Calculations on ZnIn2GeN4 [I-42m, no. 121] with r²SCAN+rVV10 yield a volume per atom of 13.3 Å3/atom.
Calculations on KGaAl2SnP4 [P63mc, no. 186] with r²SCAN+rVV10 yield a volume per atom of 22.9 Å3/atom.
With r2SCAN meta-GGA, we obtain for Pb3BiNiNb3O13 [Cc, no. 9] a volume per atom of 14.1 Å3/atom.
With r²SCAN+rVV10, we obtain for CsDySb2Te5 [Pnma, no. 62] a volume per atom of 36.7 Å3/atom.
Calculations on Si13As9 [P2/m, no. 10] with r2SCAN meta-GGA yield a volume per atom of 25.5 Å3/atom.
With r2SCAN meta-GGA, we obtain for In3O [P-3m1, no. 164] a volume per atom of 21.1 Å3/atom.
With r²SCAN+rVV10, we obtain for Ag3Ru5Te10 [P21/c, no. 14] a volume per atom of 22.2 Å3/atom.
Experiment gives Au (Fm-3m) a volume of 16.88 Å³/atom (293 K, diffraction). With r2SCAN meta-GGA, we obtain for gold [P-3, no. 147] a volume per atom of 17.6 Å3/atom.
With r2SCAN meta-GGA, we obtain for CdAl4P4S [I-4, no. 82] a volume per atom of 21.3 Å3/atom.
With HSE06+D3, we obtain for LiAgInAlSe4 [I-4, no. 82] a volume per atom of 24.2 Å3/atom.
With r2SCAN meta-GGA, we obtain for ZrWRe2N6 [Amm2, no. 38] a volume per atom of 11.5 Å3/atom.
Experimentally, Ga2S3 (Cc) has a volume of 21.34 Å³/atom (294 K, diffraction). Calculations on hexagonal gallium(III) sulfide with r2SCAN meta-GGA yield a volume per atom of 22.0 Å3/atom.